First-principles data

| compound | space group | system | experiment | functional | remark | result |
|---|---|---|---|---|---|---|
| Ti₄Al₃ | P6/mmm, no. 191 | under +3% shear between [11̄00] and [0001] | - | HISS | - | density of states within about 0.2 eV of the Fermi energy 0.360 states/eV per atom; strain energy per atom 5.001 meV per atom; stress in shear 3.339 GPa |
| SrHfO₃ (strontium hafnate) | R3̄, no. 148 | - | SrHfO3 (Pnma): thermal conductivity = 5.125 W/(m K) (polycrystal, 300 K) | GGA-PBEsol | doubtful | lattice thermal conductivity κ_L along c at 300 K 5.554 W/(m K) |
| Na₄AuCl₃ | Pm3̄m, no. 221 | - | - | GGA-PBEsol | doubtful | direction-averaged hole mass m_h (harmonic mean) 1.403 m_0 |
| InGa₃P₃As | R3m, no. 160 | - | - | GGA-PBEsol | without LO-TO splitting | highest Γ-point phonon frequency 362 cm⁻¹ |
| Mg₂C₃ (magnesium sesquicarbide) | C2/m, no. 12 | under biaxial strain of +1.5% in the (100) plane | - | LDA | - | frequency of the lowest Γ-point optical mode (negative values denote imaginary frequencies) 221.9 cm⁻¹ |
| Ti₂Rh₂BiAs | P4̄m2, no. 115 | - | - | HSEsol | - | calculated VBM–CBM gap 1.44 eV |
| MgBeSi₂As₄ | I4̄, no. 82 | - | - | r²SCAN | - | E_form -0.32 eV per atom |
| CaYPt₂ | Amm2, no. 38 | - | - | r²SCAN | - | density of states within about 0.2 eV of the Fermi energy 0.416 states/eV per atom; mean Fermi speed 5.436 10⁵ m/s; direction-averaged Drude plasma frequency 4.249 eV; direction-averaged ρλ 17.58 10⁻¹⁶ Ω m² |